Calculated properties

compound; space group; system; theory; result; expt.
CuSnSb2; I-42d, tetragonal; -1.5% isotropic strain within the (001) plane; r2SCAN; "a 6.101 Å; lattice constant c 12.60 Å; volumetric mass density 6.030 g/cm3; mean nearest-neighbor separation 2.600 Å; minimum distance from Sb to its nearest neighbors 2.519 Å; maximum distance from Sb to its first-shell neighbors 2.519 Å"; -
SnGe; C2/m; -2.4% biaxial strain in the (010) plane; r2SCAN; "a 6.066 Å; lattice constant b 5.656 Å; lattice constant c 6.028 Å; volumetric mass density 7.138 g/cm3; mean nearest-neighbor separation 2.701 Å; minimum distance from Ge to its nearest neighbors 2.555 Å"; -
Y2TeS; P63/mmc; -; r2SCAN; "a 4.055 Å; lattice constant c 13.99 Å; volumetric mass density 5.625 g/cm3; mean nearest-neighbor separation 2.839 Å; d_min(Y–any atom) 2.746 Å"; -
PtZn2Ge; P63/mmc, hexagonal; +1.5% isotropic strain within the (0001) plane; r2SCAN; "a 4.360 Å; lattice constant c 7.917 Å; volumetric mass density 10.15 g/cm3; mean nearest-neighbor separation 2.559 Å; minimum distance from Zn to its nearest neighbors 2.600 Å; maximum distance from Zn to its first-shell neighbors 2.860 Å"; -
W2Fe3Si; P63/mmc, hexagonal; parallel magnetic moments; PBEsol; "a 4.697 Å; lattice constant c 7.561 Å; volumetric mass density 12.95 g/cm3; mean nearest-neighbor separation 2.442 Å"; -
Nb2Mo2S5Se3; P3m1, trigonal; at 3 GPa; r²SCAN+D3(BJ); "a 3.307 Å; volumetric mass density 5.861 g/cm3; mean nearest-neighbor separation 2.463 Å; mean Mo-site bond distance (CN = 6) 2.449 Å"; -
HfTiGe2O8; Imm2; -; HSE06; "a 6.383 Å; lattice constant b 6.485 Å; lattice constant c 6.000 Å; volumetric mass density 6.681 g/cm3; mean nearest-neighbor separation 1.899 Å; minimum distance from Ge to its nearest neighbors 1.858 Å"; -
ZrTiTe4; P2/m, monoclinic; uniaxial [001] strain of +2%; r²SCAN+D3(BJ); "a 6.568 Å; lattice constant b 3.871 Å; lattice constant c 6.872 Å; volumetric mass density 6.171 g/cm3; mean nearest-neighbor separation 2.812 Å; minimum distance from Ti to its nearest neighbors 2.787 Å"; ZrTiTe4 (P2/m): c = 6.55 Å (X-ray diffraction, on the paper's own axes)
ZrTi3B2; P-1; -1.5% biaxial strain in the (100) plane; r2SCAN; "a 5.542 Å; lattice constant b 5.444 Å; lattice constant c 6.132 Å; volumetric mass density 5.199 g/cm3; mean nearest-neighbor separation 2.178 Å; minimum distance from Zr to its nearest neighbors 2.455 Å"; -
Ti5TaRu6; Cmmm, orthorhombic; -2% isotropic strain within the (100) plane; r2SCAN; "a 4.442 Å; lattice constant b 12.83 Å; lattice constant c 6.041 Å; volumetric mass density 9.906 g/cm3; mean nearest-neighbor separation 2.607 Å; minimum distance from Ru to its nearest neighbors 2.601 Å"; -
Zr12AlGaO2; R-3, rhombohedral; +0.5% isotropic strain within the (0001) plane; r2SCAN; "a 8.518 Å; lattice constant c 15.18 Å; volumetric mass density 6.388 g/cm3; mean nearest-neighbor separation 2.376 Å; minimum distance from O to its nearest neighbors 2.274 Å; maximum distance from O to its first-shell neighbors 2.277 Å"; -
Au5AsS4; P-1, triclinic; -; r2SCAN; "a 3.839 Å; lattice constant b 7.383 Å; lattice constant c 7.720 Å; volumetric mass density 9.591 g/cm3; mean nearest-neighbor separation 2.345 Å"; -